Simulation summary

MnCu<sub>3</sub>Al<sub>6</sub> [#156] by MACE-MPA-0 (machine-learned potential) -> elastic constant C44 58.88 GPa, Poisson's ratio (Hill average) 0.264, longitudinal speed of sound in a polycrystal 6.308 km/s, transverse speed of sound in a polycrystal 3.574 km/s, elastic Debye temperature 481.9 K
ordered Sc<sub>0.25</sub>In<sub>0.25</sub>Ga<sub>0.25</sub>Al<sub>0.25</sub>N [#6] by PBEsol -> volume 13 Å³/atom
MnIr<sub>3</sub>Al<sub>2</sub>(10-10) slab [#164], 7.3 Å slab by PBEsol -> surface energy 2.7 J/m2
NbWCr<sub>2</sub> [#123], Hf<sub>W</sub>, 1 in every 8 substituted by r2SCAN -> density of states within about 0.4 eV of the Fermi level 0.707 states/eV per atom
Sr2CoWO6 [P2_1/c] by r2SCAN -> density of states within about 0.4 eV of the Fermi level 0.052 states/eV per atom, spin polarisation near the Fermi level -99.61 %, largest spin moment on one atom 2.657 μB; vs observed: ordered moment 2.35 μB (powder, for Co, 4 K, neutron diffraction)
YNi2Cu4 [I4/mmm] by HSE06 -> density of states within about 0.2 eV of the Fermi level 0.328 states/eV per atom
beta-KBH<sub>4</sub>(001) slab, 6.5 Å slab by HISS -> theoretical band gap 7.5 eV
antifluorite Ca<sub>2</sub>Sn(111) slab, 8.6 Å slab by r2SCAN -> surface energy 0.5 J/m2
TiFe<sub>6</sub>Sn<sub>6</sub> [#191], In<sub>Sn</sub> (site 1 of 3), 1 in every 18 substituted by r2SCAN (remark: not the ground state) -> substitution energy 0.0 eV
HfSiC<sub>2</sub>(010) slab [#26], 12.4 Å slab by r2SCAN -> theoretical band gap 0.4 eV
BaGdO<sub>3</sub> [#167] by HISS -> largest spin moment on one atom 6.798 μB
Hf<sub>2</sub>ZnSi(110) slab [#11], 8.9 Å slab by PBEsol -> surface energy 2.6 J/m2
ordered Cd<sub>0.8</sub>Zn<sub>0.2</sub>S(11-20) slab [#160], 8.1 Å slab by mBEEF -> electron affinity 4.1 eV
NaLiTe(100) slab [#129], 13.4 Å slab by sX-LDA (remark: doubtful: it includes the strain energy of another functional's geometry) -> surface energy 0.4 J/m2
MgZr<sub>3</sub>Ti<sub>2</sub>(110) slab [#123], 6.4 Å slab by r2SCAN -> surface energy 1.6 J/m2
SrPtGa [P-6m2], (11-20) surface, 10.8 Å film by HSE06 (remark: doubtful: it includes the strain energy of another functional's geometry) -> surface energy 0.8 J/m2
Hf<sub>2</sub>Ni<sub>3</sub>CuAl<sub>2</sub> [#156], neutral Ni<sub>i</sub>, vs. pure elements, 32 atoms/cell by WC (remark: doubtful: it includes the strain energy of another functional's geometry) -> formation energy 0.0 eV
HfGeO4 [I41/a], Y substituting for Hf, 1 in 4 by MS1 -> net spin moment of the cell 1 μB, largest spin moment on one atom 0.126 μB
IrCu<sub>3</sub>(10-10) slab [#194], 9.0 Å slab by SevenNet-l3i5 (machine-learned potential) -> surface energy 1.2 J/m2
CoVO<sub>4</sub>(001) slab [#12], 11.8 Å slab by HSE06 -> electron affinity 5.0 eV
TiVFeCo(110) slab [#216], 6.1 Å slab by r2SCAN (remark: doubtful) -> surface energy 2.3 J/m2
C15 ZrCr<sub>2</sub>, neutral Zr<sub>Cr</sub>, 24-atom supercell, Cr-rich conditions by WC (remark: doubtful: it includes the strain energy of another functional's geometry) -> formation energy 1.3 eV
CsSrBi [#129] by MACE-MPA-0+D3(BJ) (machine-learned potential) -> bulk modulus 16 GPa
B3 AlP by r2SCAN -> bulk modulus 91 GPa; vs observed: bulk modulus 95 GPa